| crystal | space group | lab value | theory | band gap by QSGW with the vertex [eV] | least direct gap by QSGW with the vertex [eV] |
|---|---|---|---|---|---|
| B2BaF8 | C2/m | - | QSGW with the vertex | 15.05 | 15.07 |
| Br3GeRb | R3m | Br3GeRb (perovskite): band gap 2.74 eV | QSGW with the vertex | 2.08 | 2.08 |
| zinc-blende MgS | - | - | QSGW with the vertex | 5.50 | 5.50 |
| cubic AlP | - | band gap 2.41 eV (zincblende, 298 K, indirect), smallest direct gap 3.62 eV (zincblende, 298 K) | QSGW with the vertex | 2.71 | 4.37 |
| half-Heusler LiMgP | - | band gap 2.3 eV (cubic MgAgAs type (C1b, half-Heusler), powder, 300 K, UV-Vis diffuse reflectance) | QSGW with the vertex | 2.76 | 3.74 |
| hexagonal BH4Li | - | - | QSGW with the vertex | 10.44 | 10.83 |